Computed values

Within PBE, ZrHfCN (space group No. 160) is found to have a lattice parameter along the a axis of 3.270 Å and a lattice parameter c of 16.06 Å.
Bi substituting for Te in WMoS3Te (space group P3m1) (1 in 4) was studied in PBE+D3(BJ), where its lattice parameter along the a axis equals 3.216 Å, its lattice parameter c equals 12.61 Å, its ⟨dNN⟩ (dopant site, 3-fold coordination) equals 2.898 Å and its change in average atomic volume equals 0.073 %.
Within PBEsol, a substitutional gold impurity at the cadmium site (AuCd) in In2CdSe4 (space group No. 111) (1 of 4 replaced) is found to have a lattice parameter along the a axis of 5.773 Å, a lattice parameter c of 5.856 Å, a ⟨dNN⟩ (dopant site, 4-fold coordination) of 2.565 Å and a change in average atomic volume of -1.352 %.
Within r2SCAN, LuNaS2 (space group No. 166) is found to have a lattice parameter along the a axis of 3.888 Å and a lattice parameter c of 19.79 Å. When LuNaS2 (R-3m) is measured, a = 3.891 Å (X-ray diffraction).
Within PBE+D3(BJ), CdHgI4 (space group P-4m2) is found to have a lattice parameter along the a axis of 4.399 Å, a lattice parameter c of 12.48 Å, a density of 5.642 g/cc, an average nearest-neighbour interatomic distance of 2.826 Å and a mean interatomic distance between cadmium and its 4 nearest neighbouring atoms of 2.817 Å.
Zn substituting for Cr in Nb2CrCo3 (space group P63/mmc) (16.7% Zn) was studied in r2SCAN, where its lattice parameter along the a axis equals 4.820 Å, its lattice parameter c equals 7.571 Å, its ⟨dNN⟩ (dopant site, 6-fold coordination) equals 2.429 Å and its change in average atomic volume equals 0.344 %.
Within PBEsol, S substituting for N (site 2 of 2) in delta-MoN (space group P63mc) (12.5% S) is found to have a lattice parameter along the a axis of 5.769 Å, a lattice parameter c of 5.750 Å, a ⟨dNN⟩ (dopant site, 6-fold coordination) of 2.327 Å and a change in average atomic volume of 5.693 %.
Ta2Si (space group No. 140) was studied in r2SCAN, where its lattice parameter along the a axis equals 6.172 Å and its lattice parameter c equals 5.054 Å. Experiment gives it a = 6.157 Å (tetragonal).
A substitutional magnesium impurity at the indium site (MgIn) (site 1 of 2) in ordered In0.5Ga0.5P (space group No. 156) (1 of 8 replaced) was studied in PBEsol, where its lattice parameter along the a axis equals 7.963 Å, its lattice parameter c equals 6.573 Å, its ⟨dNN⟩ (dopant site, 4-fold coordination) equals 2.481 Å and its change in average atomic volume equals -0.536 %.
Within PBE, a substitutional indium impurity at the tin site (InSn) in SnPbNb6 (space group No. 200) (1 of 4 replaced) is found to have a lattice parameter along the a axis of 5.342 Å, a ⟨dNN⟩ (dopant site, 12-fold coordination) of 2.989 Å and a change in average atomic volume of 0.076 %.
Within r2SCAN, ZrWSi2 (space group No. 26) is found to have a lattice parameter along the a axis of 3.782 Å, a unit-cell parameter b of 5.028 Å, a lattice parameter c of 6.596 Å, a density of 8.770 g/cc, an average nearest-neighbour interatomic distance of 2.494 Å and a minimum atomic pair distance r_min of 2.389 Å.
InAlN2 (space group Cm) was studied in PBE, where its lattice parameter along the a axis equals 12.23 Å, its unit-cell parameter b equals 3.334 Å, its lattice parameter c equals 5.827 Å, its density equals 5.362 g/cc, its average nearest-neighbour interatomic distance equals 1.974 Å and its mean interatomic distance between indium and its 4 nearest neighbouring atoms equals 2.154 Å.
Within PBEsol, Al2PtRh (space group No. 123) (ε_biaxial = -2.25%, strain plane (001)) is found to have a lattice parameter along the a axis of 3.020 Å and a lattice parameter c of 6.007 Å.
Within PBEsol, a substitutional gallium impurity at the germanium site (GaGe) (next to 3 C and 1 Ge) in Ge2SiC (space group No. 8) (6.25% Ga substitution) is found to have a lattice parameter along the a axis of 12.22 Å, a unit-cell parameter b of 3.481 Å, a lattice parameter c of 6.064 Å, a ⟨dNN⟩ (dopant site, 4-fold coordination) of 2.252 Å and a change in average atomic volume of -0.593 %.
RuO2 (space group P42/mnm) was studied in PBEsol, where its lattice parameter along the a axis equals 4.469 Å and its lattice parameter c equals 3.093 Å. Measurements on it find a = 4.51, c = 3.11 Å (tetragonal).
Within PBE+D3(BJ), a substitutional arsenic impurity at the sulfur site (AsS) (site 3 of 3) in ordered WS1.5Se0.5 (space group No. 187) (1 of 18 replaced) is found to have a lattice parameter along the a axis of 3.192 Å, a lattice parameter c of 24.47 Å, a ⟨dNN⟩ (dopant site, 3-fold coordination) of 2.543 Å and a change in average atomic volume of 0.024 %.